First-principles data

PBEsol predicts that CoCu2 (I4/mmm) (remark: without LO-TO splitting) has an ω_max(Γ) of 254 cm-1.

MEAM (force field) gives Fe3CoNi3 (Imm2) (remark: without LO-TO splitting) an ω_max(Γ) of 300 cm-1.

PBE gives ScInO3 (R-3) (remark: without LO-TO splitting) an ω_max(Γ) of 598 cm-1.

MEAM (force field) gives PtCu5 (C2/m) (remark: without LO-TO splitting) an ω_max(Γ) of 209 cm-1.

PBEsol predicts that In2Ga3PAs4 (R3m) (remark: without LO-TO splitting) has an ω_max(Γ) of 350 cm-1.

PET-MAD-S 1.6 (machine-learned potential) predicts that TaNb2CN2 (Imm2) (remark: without LO-TO splitting) has an ω_max(Γ) of 664 cm-1.

LDA predicts that PtPdSe2S2 (P21/c) (remark: without LO-TO splitting) has an ω_max(Γ) of 428 cm-1.

PBE predicts that Cd2Hg3SeTe4 (Imm2) (remark: without LO-TO splitting) has an ω_max(Γ) of 155 cm-1.

MACE-MPA-0 (machine-learned potential) gives MgSiO3 (C2/m) (remark: without LO-TO splitting) an ω_max(Γ) of 951 cm-1. As measured, MgSiO3 (R-3) has a highest zone-centre phonon of 802 cm⁻¹ (powder, 293 K, Raman spectroscopy).

PET-OMat-S (machine-learned potential) predicts that WMoIn2As2 (C2/m) (remark: without LO-TO splitting) has an ω_max(Γ) of 209 cm-1.

PBEsol predicts that HfPtSi2 (Pmc2_1) (remark: without LO-TO splitting) has an ω_max(Γ) of 363 cm-1.

PET-OMat-S (machine-learned potential) gives MgPbSSe (R3m) (remark: without LO-TO splitting) an ω_max(Γ) of 227 cm-1.

MACE-MPA-0 (machine-learned potential) gives PdNiSi2 (P2_1/m) (remark: without LO-TO splitting) an ω_max(Γ) of 352 cm-1.

Stillinger-Weber (force field) gives Zn3SSeTe (P3m1) (remark: without LO-TO splitting) an ω_max(Γ) of 422 cm-1.

PBE predicts that ordered Cd0.2Zn0.8S (I-4m2) (remark: without LO-TO splitting) has an ω_max(Γ) of 317 cm-1.

PBEsol gives Al3NPAs (P3m1) (remark: without LO-TO splitting) an ω_max(Γ) of 664 cm-1.

SevenNet-0 (machine-learned potential) predicts that IrNiCuAl3 (P4mm) (remark: doubtful: it relaxed to a cell whose proportions differ from the given one's by over 8%; without LO-TO splitting) has an ω_max(Γ) of 337 cm-1.

MACE-MPA-0 (machine-learned potential) gives MnGaSn (P4/nmm) (remark: without LO-TO splitting) an ω_max(Γ) of 177 cm-1.

PET-MAD-S 1.6 (machine-learned potential) gives PtPdSi2 (Pmc2_1) (remark: without LO-TO splitting) an ω_max(Γ) of 388 cm-1.

PBEsol predicts that ordered Zr0.2Ti0.8N (I4/m) (remark: without LO-TO splitting) has an ω_max(Γ) of 637 cm-1.

PBE gives Rb2KScH6 (Fm-3m) (remark: without LO-TO splitting) an ω_max(Γ) of 1396 cm-1.

PBEsol predicts that PbCrO4 (Cmmm) (remark: without LO-TO splitting) has an ω_max(Γ) of 662 cm-1. Experimentally, PbCrO4 (P21/c) has a highest zone-centre phonon of 879 cm⁻¹ (295 K, Raman scattering).

PBEsol gives In4AlSb5 (R3m) (remark: without LO-TO splitting) an ω_max(Γ) of 306 cm-1.

MACE-MPA-0 (machine-learned potential) gives BeVMn (Ama2) (remark: without LO-TO splitting) an ω_max(Γ) of 610 cm-1.